{"formula": "hexagonal AlGaIn₂S₆", "sg": "P6̄m2", "xc": "PBEsol+D3(BJ)-ATM", "bulk modulus B0 [GPa]": 88}
{"formula": "cubic Li₂MgTl", "sg": "Fm3̄m", "xc": "rev-vdW-DF2", "formation enthalpy [eV atom⁻¹]": -0.21}
{"formula": "rock salt zinc monoxide", "sg": "Fm3̄m", "experiment": "ZnO (P63mc): volume = 11.90 Å³/atom (293 K, diffraction)", "xc": "r²SCAN", "average volume per atom [Å3/atom]": 9.7}
{"formula": "FePtAuNi", "sg": "Pmmm", "xc": "PW91", "remark": "not the ground state", "formation enthalpy [eV atom⁻¹]": -0.02}
{"formula": "rhombohedral InN₂Sc", "sg": "R3̄m", "xc": "r²SCAN", "average volume per atom [Å3/atom]": 12.0}
{"formula": "tetragonal AlFPbS₂", "sg": "P4/mmm", "case": "+2.25% shear deformation between [001] and [100]", "xc": "PET-MAD-S 1.6 (machine-learned potential)", "E(ε) − E(0) [meV per atom]": 1.599, "shear stress [GPa]": 1.304}
{"formula": "Cs2PbSnI6", "sg": "Pmc21", "case": "+1.5% biaxial strain in the (001) plane, other dimensions held", "experiment": "Cs2PbSnI6 (alloy, Pnma): band gap = 1.35 eV (film, optical absorption onset)", "xc": "LDA", "computed electronic band gap [eV]": 1.97}
{"formula": "orthorhombic AlNbTe₄", "sg": "I222", "case": "+6.75% shear deformation between [010] and [001]", "xc": "B3PW91", "computed electronic band gap [eV]": 1.43}